PET-MAD-S 1.6 (machine-learned potential) predicts that SnSi$_4$C$_5$ (space group Cm, No. 8) (remark: without LO-TO splitting) has a highest Γ-point phonon frequency of 857 cm^-1.

WC gives Cd$_2$AsCl (space group R3m, No. 160) ((0001) in-plane biaxial strain of +1.6%) (remark: without LO-TO splitting) a highest Γ-point phonon frequency of 208 cm^-1.

MACE-MPA-0 (machine-learned potential) gives Pt$_5$AgCu$_3$Al$_3$ (space group P2/m, No. 10) (remark: without LO-TO splitting) a highest Γ-point phonon frequency of 263 cm^-1.

DFT-PBE predicts that RbLiTa$_2$O$_6$ (space group R32, No. 155) (remark: without LO-TO splitting) has a highest Γ-point phonon frequency of 888 cm^-1.

DFT-PBE gives rhombohedral potassium niobium oxide (space group R3m, No. 160) (remark: without LO-TO splitting) a highest Γ-point phonon frequency of 586 cm^-1. When KNbO3 (R3m) is measured, the highest zone-centre phonon is 600 cm⁻¹ (A1(TO) frequency).

DFT-PBE predicts that NbRuCoAl (space group P4mm) (remark: without LO-TO splitting) has a highest Γ-point phonon frequency of 370 cm^-1.

PET-OMat-S (machine-learned potential) predicts that CdHgMn2S4 (space group #156) (remark: not the ground state; without LO-TO splitting) has a highest Γ-point phonon frequency of 298 cm^-1.

MACE-MPA-0 (machine-learned potential) gives WCu$_2$Al (space group Fm$\bar{3}$m, No. 225) (remark: without LO-TO splitting) a highest Γ-point phonon frequency of 261 cm^-1.

DFT-PBE gives CsKClI (space group R3m) (+3.38% shear strain between [1-100] and [0001]) (remark: without LO-TO splitting) a highest Γ-point phonon frequency of 116 cm^-1.

PET-OMat-S (machine-learned potential) predicts that Ta$_2$W$_2$GeSi$_7$ (space group Imm2, No. 44) (remark: without LO-TO splitting) has a highest Γ-point phonon frequency of 378 cm^-1.

DFT-PBE predicts that Sn3N4 (space group I-43d) (remark: without LO-TO splitting) has a highest Γ-point phonon frequency of 681 cm^-1.

MACE-MPA-0 (machine-learned potential) predicts that Sn3SSeTe (space group P3m1) (remark: without LO-TO splitting) has a highest Γ-point phonon frequency of 193 cm^-1.

DFT-PBEsol gives marcasite-type ruthenium diarsenide (space group Pnnm, No. 58) (pressure: 4 GPa) (remark: without LO-TO splitting) a highest Γ-point phonon frequency of 315 cm^-1.

DFT-PBEsol gives GaAl$_2$N$_3$ (space group P$\bar{3}$m1, No. 164) ((10$\bar{1}$0) in-plane biaxial strain of +3.6%) (remark: without LO-TO splitting) a highest Γ-point phonon frequency of 717 cm^-1.

SevenNet-0 (machine-learned potential) predicts that Ba$_2$TiRuO$_6$ (space group Pmm2, No. 25) (remark: without LO-TO splitting) has a highest Γ-point phonon frequency of 568 cm^-1.

MACE-MPA-0 (machine-learned potential) predicts that Os$_4$HgPb (space group P$\bar{6}$m2, No. 187) (remark: without LO-TO splitting) has a highest Γ-point phonon frequency of 183 cm^-1.

DFT-PBEsol predicts that a two-dimensional crystal of WMoS$_4$ (+1.5% in-plane biaxial strain) (remark: without LO-TO splitting) has a highest Γ-point phonon frequency of 453 cm^-1.

MACE-MPA-0 (machine-learned potential) predicts that HfZrMoN3 (space group Imm2) (remark: without LO-TO splitting) has a highest Γ-point phonon frequency of 657 cm^-1.

PET-OMAD-S (machine-learned potential) predicts that Sn$_5$SeTe$_4$ (space group I4/mmm, No. 139) (remark: without LO-TO splitting) has a highest Γ-point phonon frequency of 121 cm^-1.

PET-OMat-S (machine-learned potential) gives In$_3$SbP$_2$ (space group I$\bar{4}$m2, No. 119) ((110) in-plane biaxial strain of -0.5%) (remark: without LO-TO splitting) a highest Γ-point phonon frequency of 283 cm^-1. Experimentally, In3SbP2 (alloy, F-43m) has a highest zone-centre phonon of 295 cm⁻¹ (film, room-temperature Raman scattering).

PET-OMAD-S (machine-learned potential) gives InGaPAs (space group P3m1) (+0.75% uniaxial strain along [0001]) (remark: without LO-TO splitting) a highest Γ-point phonon frequency of 329 cm^-1.

PET-OMat-S (machine-learned potential) gives Y$_2$ScInN$_4$ (space group R3m, No. 160) (remark: without LO-TO splitting) a highest Γ-point phonon frequency of 578 cm^-1.

rigid-ion Morse (force field) predicts that ZrTiO4 (space group Cmmm) (+0.8% biaxial strain in the (100) plane) (remark: without LO-TO splitting) has a highest Γ-point phonon frequency of 895 cm^-1. In experiments on unstrained ZrTiO4 (zirconium titanate, Zr/Ti disordered, Pbcn), the highest zone-centre phonon is 790 cm⁻¹ (powder, Raman spectroscopy).

PBE+D3(BJ) gives ZrPtS$_4$ (space group P2/m, No. 10) (remark: without LO-TO splitting) a highest Γ-point phonon frequency of 342 cm^-1.